{"compound": "WIn3", "space_group": "Fm-3m, #225", "method": "DFT (PBE)", "average DOS within approximately ±0.4 eV of the Fermi level [states/eV per atom]": 1.066}
{"compound": "ZnF2", "space_group": "P42/mnm", "system": "on the lattice of MgF2", "method": "DFT (PBEsol)", "computed E_g^dir [eV]": 3.418, "experimental value": "unstrained ZnF2 (P42/mnm): band gap = 7.0 eV"}
{"compound": "wurtzite cadmium sulfide", "system": "at 2 GPa", "method": "DFT (PBEsol)", "wavenumber of the lowest-lying optical phonon at the Brillouin zone centre (negative if imaginary) [cm⁻¹]": 36.92, "average κ_L at 300 K [W m⁻¹ K⁻¹]": 10.81, "κ_L perpendicular to c at 300 K [W m⁻¹ K⁻¹]": 10.53, "lattice thermal conductivity in the c direction at 300 K [W m⁻¹ K⁻¹]": 11.39, "average lattice thermal conductivity of the isotopically pure crystal at 300 K [W m⁻¹ K⁻¹]": 11.31, "experimental value": "CdS (P63mc) at ambient pressure: thermal conductivity = 16 W/(m K) (300 K), thermal conductivity = 20 W/(m K) (along c, 300 K); CdS (greenockite, P63mc) at ambient pressure: thermal conductivity = 14 W/(m K) (in the basal plane)"}
{"compound": "fcc gold", "method": "r2SCAN meta-GGA", "λ_ep": 0.206, "electronic mean free path at T = 300 K [nm]": 30.67, "experimental value": "electron–phonon coupling constant = 0.13 (femtosecond pump-probe reflectivity)"}